Experiment gives SnO2 (P42/mnm) a volume of 11.91 Å³/atom (diffraction). We ran SevenNet-0 (machine-learned potential) on SnO2 (P6222) and found that its cell volume per atom is 23.4 Å³/atom.
We ran WC on antifluorite Li2Te (Fm-3m) and found that its calculated VBM–CBM gap is 2.35 eV.
When LiAu4 (R-3m) (-0.5% (0001) biaxial strain) is calculated with SevenNet-l3i5 (machine-learned potential), the cell volume per atom is 17.4 Å³/atom.
When a sheet of TiS2 is calculated with WC+SOC, the calculated VBM–CBM gap is 0.00 eV.
We ran DFT-PBEsol on NbZr2TaO8 (P-4m2) (at a pressure of 7.5 GPa) and found that its cell volume per atom is 10.3 Å³/atom.
When a nanosheet of ZrHfS4 (+1.5% in-plane biaxial strain) is calculated with PET-OMAD-S (machine-learned potential), the strain energy is 4.467 meV/atom and the mean in-plane 2D stress (positive = tensile) is 1.232 N/m.
We ran DFT-r2SCAN on wurtzite BeSe and found that its reciprocal of the direction-averaged inverse hole effective mass is 0.456 m_e.
When TiZr2SiO8 (I-4m2) is calculated with SevenNet-l3i5 (machine-learned potential), the B0 is 195 GPa.
When a sheet of GaTe (+2.4% biaxial strain in its plane) is calculated with HSE06@PBE, the EA is 3.58 eV.
We ran DFT-PBEsol on half-Heusler NiLuSb (F-43m) (+1.2% (111) biaxial strain) and found that its lowest optical phonon frequency at Γ (imaginary shown as negative) is 156.0 1/cm.
When unstrained FePd3 (Cu3Au type, Pm-3m) is measured, the saturation moment per atom is 1 μB (approximate value). When FePd3 (Pmmm) (on the lattice of FeCo3) is calculated with WC, the magnetic moment is 0.85 Bohr magnetons per atom.
When MnSrCO2 (Pmmm) is calculated with DFT-PBEsol, the lattice parameter along the a axis is 3.691 Å, the b-axis length is 3.876 Å, the cell parameter along the c axis is 3.953 Å, the calculated density is 5.477 g/cc, the average nearest-neighbor distance is 2.056 Å and the minimum first-shell distance around O is 1.938 Å.
When ZrMnO3 (R-3) is calculated with mBJ, the magnetic moment is 0.00 Bohr magnetons per atom.
We ran DFT-PBEsol on FeOsBi2I2 (P2/m) (+3% biaxial strain in the (100) plane) and found that its lattice parameter along the a axis is 5.678 Å, its b-axis length is 3.909 Å, its cell parameter along the c axis is 6.678 Å, its calculated density is 10.31 g/cc, its average nearest-neighbor distance is 2.640 Å and its minimum first-shell distance around Fe is 2.580 Å.
We ran DFT-PBEsol on Sn2Cu2AuAg3 (Pm) (+1.5% (010) biaxial strain) (remark: doubtful) and found that its strain energy is 2.021 meV/atom.
Experimentally, TiC (Fm-3m) has a density of 4.92 g/cm³ (298 K). We ran DFT-r2SCAN on TiC (P63mc) and found that its calculated density is 4.176 g/cc, its average nearest-neighbor distance is 2.044 Å, its lattice parameter along the a axis is 3.557 Å, its cell parameter along the c axis is 8.694 Å and its average distance from the Ti site to its 4 nearest neighbors is 2.073 Å.